How well do first-principles methods describe C14H16S4 (P-1)?

### Volume
| source | value | notes |
|---|---|---|
| r²SCAN+rVV10 | 9.76 Å³/atom | calculated |
| experiment | 10.52 Å³/atom | 293 K, diffraction |